{"formula": "orthorhombic LaMg", "sg": "Imma", "case": "on the lattice of LaIn", "xc": "optB88-vdW", "density of states within about 0.2 eV of the Fermi energy [states/eV per atom]": 1.013, "mean Fermi velocity ⟨v_F⟩ [10⁵ m/s]": 3.040}
{"formula": "Ta5Rh", "sg": "P4/mmm", "xc": "DFT-PBEsol", "average volume per atom [Å³ per atom]": 17}
{"formula": "anatase-type ZrO₂", "sg": "I4₁/amd", "case": "at 12 GPa", "xc": "SCAN", "average volume per atom [Å³ per atom]": 14, "lab value": "ZrO2 (P21/c) at ambient pressure: volume 11.72 Å³/atom (diffraction)"}
{"formula": "CuAu-type CuInS₂", "case": "+0.5% biaxial strain in the (001) plane", "xc": "DFT-HSE06", "remark": "without LO-TO splitting", "maximum zone-center phonon frequency (no LO-TO splitting) [cm-1]": 306, "lab value": "unstrained CuInS2 (I-42d): highest zone-centre phonon 328 cm⁻¹ (infrared spectroscopy)"}
{"formula": "Sc4SiGe3", "sg": "Cm", "xc": "PET-OMAD-S (machine-learned potential)", "formation energy [eV per atom]": -0.9}
{"formula": "tetragonal Pt₂RhAl", "sg": "P4/mmm", "xc": "HSE12", "calculated band-gap energy [eV]": 0.0}
{"formula": "CoPt7Ge2", "sg": "Cm", "xc": "DFT-PBEsol", "formation energy [eV per atom]": -0.2}
{"formula": "rhombohedral Ba₂FeLi", "sg": "R3m", "xc": "PET-OMat-S (machine-learned potential)", "remark": "not the ground state; without LO-TO splitting", "maximum zone-center phonon frequency (no LO-TO splitting) [cm-1]": 311}
{"formula": "monoclinic Sc₃Tl₂InSe₆", "sg": "C2/m", "xc": "r2SCAN+rVV10", "m_h* (harmonic average over directions) [m_e]": 0.228}
{"formula": "monoclinic Sc₂CuAl₃", "sg": "Cm", "xc": "DFT-PBEsol", "lowest q = 0 optical phonon frequency ν_opt (minus sign if imaginary) [cm-1]": 74.64, "electron-phonon coupling constant λ": 0.463, "mean free path l_e of conduction electrons at 300 K [nm]": 4.638}
{"formula": "trigonal SnZr₂S₃Se₃", "sg": "P3m1", "xc": "rVV10", "formation energy [eV per atom]": -1.1}
{"formula": "chalcopyrite CuAlSe2", "sg": "I-42d", "xc": "DFT-PBEsol", "average volume per atom [Å³ per atom]": 21, "lab value": "volume 21.54 Å³/atom (diffraction)"}
{"formula": "monoclinic ordered In₀.₂Ga₀.₈As₀.₈Sb₀.₂", "sg": "Cm", "xc": "PET-OMAD-S (machine-learned potential)", "formation energy [eV per atom]": -0.2}
{"formula": "LaPdAs", "sg": "F-43m", "xc": "SCAN+rVV10", "formation energy [eV per atom]": -1.2}
{"formula": "tetragonal PdCuIn₂", "sg": "P4/mmm", "xc": "MGGAC", "density of states within about 0.2 eV of the Fermi energy [states/eV per atom]": 0.263, "mean Fermi velocity ⟨v_F⟩ [10⁵ m/s]": 10.16}
{"formula": "NbZr3", "sg": "Pmm2", "xc": "SOGGA", "formation energy [eV per atom]": 0.1}